Task: estimate the perturbation theory (r²SCAN) result for In4S3 (Pnnm) (temperature: 600, bands: hse06, carriers: holes, doping: 19).
Answer: ε∞ used in AMSET 9.9

Q: What does r2SCAN give for ScZr2B4N (R3m)?
A: The crystal density is 5.58 g cm⁻³, the decomposition energy ΔEd (compound minus competing phases) is 67 meV/atom, the cohesion energy is 6.89 eV/atom and the N(EF) is 0.10 per eV per atom.

Q: What does PBEsol give for Sc4ZrP5(10-17) surface (P63/mmc)?
A: The surface energy per unit area is 1.52 J m⁻².

Q: What does HSE06 give for InGa5N6 (R3)?
A: The calculated band gap is 2.61 eV.

Task: estimate the r2SCAN result for ZrNb9(210) surface (P4/m).
Answer: surface energy per unit area 2.15 J m⁻²

Measurements on BiNbO4 (phase not stated) find a band gap of 2.6 eV.
Q: What does DD-r²SCANH with spin-orbit coupling give for bismuth niobate (BiNbO4) (P2/c)?
A: The calculated band gap is 3.41 eV.

Measurements on MgF2 (P42/mnm) find a volume of 10.88 Å³/atom (diffraction).
Task: estimate the r2SCAN result for rutile magnesium fluoride.
Answer: V/N 10.8 Å3/atom

Q: What does r2SCAN give for Mg2ZnS3 (Cc)?
A: The magnetic moment is 0.00 Bohr magnetons per atom.

Task: estimate the Boltzmann equation in r²SCAN+rVV10 result for AgAuAs2Te2 (C2).
Answer: Wigner coherence term as a fraction of the total lattice thermal conductivity at 300 K (r2SCAN, Boltzmann transport) 5.17 %, r2SCAN Boltzmann-transport lattice thermal conductivity anisotropy (highest/lowest direction) at 300 K 2.00, r2SCAN BTE phonon thermal conductivity κph in the direction of poorest heat conduction at 300 K 1.01 W/(m·K), average phonon linewidth-to-frequency ratio at 300 K from the Boltzmann transport equation with r2SCAN 1.71 % and lattice thermal conductivity (κxx + κyy + κzz)/3 at 300 K (r2SCAN, BTE) 1.51 W/(m·K)

Q: What does r2SCAN give for HgZnSi2As4 (I-42m)?
A: The compression modulus is 71 GPa.

Task: estimate the r2SCAN result for HfTaCo (P4/mbm).
Answer: V/N 16.3 Å3/atom

Task: estimate the r2SCAN result for Sc2ReAl (Fm-3m).
Answer: compression modulus 123 GPa

Experiment gives MgSiN2 (Pna21) a shear modulus of 113 GPa (powder) and a Young's modulus of 281 GPa (ceramic).
Q: What does r²SCAN+rVV10 give for orthorhombic magnesium silicon nitride (Pna21)?
A: The modulus of rigidity is 113 GPa and the Young's modulus (Y) is 283 GPa.

Q: What does r2SCAN give for the (310) surface of Ba4HfTi3O12 (I4mm)?
A: The surface energy per unit area is 1.19 J m⁻².

Q: What does r2SCAN give for ScFePt2(111) surface (P4/mmm)?
A: The surface energy per unit area is 1.58 J m⁻².

Q: What does r2SCAN give for Sc2HOS (P3m1)?
A: The V/N is 13.2 Å3/atom.

Task: estimate the HSE06 result for Hf3O3N2 (R-3m).
Answer: calculated min. direct gap 4.07 eV, crystal density 11.05 g cm⁻³ and decomposition energy ΔEd (compound minus competing phases) 215 meV/atom

Q: What does r²SCAN+U give for tristrontium tungstate (Sr3WO6) (C2/c)?
A: The crystal density is 6.30 g cm⁻³ and the decomposition energy ΔEd (compound minus competing phases) is -21 meV/atom.

Task: estimate the HSE06+D3 result for BiCdO2Br (Pnma).
Answer: V/N 20.9 Å3/atom

Q: What does r2SCAN give for TaMo2 (I4/mmm)?
A: The ΔEf is -0.18 eV/atom.

Task: estimate the PBEsol against the same mixture relaxed again result for potassium ferrate (K2FeO4) (Pnma) (compare: mixture).
Answer: E(compound) − E(competing-phase mixture) in PBEsol -222 meV/atom

Q: What does r²SCAN+rVV10 give for Ru2Te5 (Pbcn)?
A: The V/N is 23.6 Å3/atom.

Task: estimate the MPB, on r²SCAN with the gap of HSE06 result for La2TiNbO3N3 (P21).
Answer: minimum pitch between two waveguides at 633 nm 548 nm

Q: What does r²SCAN+rVV10 give for Hg2AsF6 (P321)?
A: The ΔEf is -1.87 eV/atom.

Task: estimate the r2SCAN result for Zr2V2C3(31-1) surface (C2/m).
Answer: surface energy per unit area 2.03 J m⁻²

As measured, BeTe (F-43m) has a refractive index of 2.65 (at 589 nm).
Task: estimate the HSEsol, of the electrons alone, at long wavelengths result for wurtzite beryllium telluride (P63mc).
Answer: optical anisotropy Δn 0.034 and RI 2.612

Q: What does r2SCAN give for CdIn2GeN4 (Pc)?
A: The electronic contribution to the dielectric constant from r2SCAN is 7.54.

Q: What does PBEsol give for Li2ZnGeO4 (Pmn21)?
A: The modulus of rigidity is 43 GPa and the Young's modulus (Y) is 111 GPa.

Task: estimate the r²SCAN+rVV10 result for orthorhombic lithium indium diselenide.
Answer: ΔEf -1.03 eV/atom

Q: What does r²SCAN+rVV10 give for (NO)(PF6) (P213)?
A: The ΔEf is -2.13 eV/atom.

Q: What does HSE06 give for HgZn2Te2I2 (P-4m2)?
A: The calculated band gap is 1.88 eV.

Task: estimate the r2SCAN result for MnFeSi2(111) surface (Fm-3m).
Answer: surface energy per unit area 1.39 J m⁻²